Sm(HSeO3)(SeO3)·2H2O (P212121): theory against experiment

### Volume
| source | value | notes |
|---|---|---|
| r²SCAN+rVV10 | 11.79 Å³/atom | calculated |
| measured | 12.03 Å³/atom | 293 K, diffraction |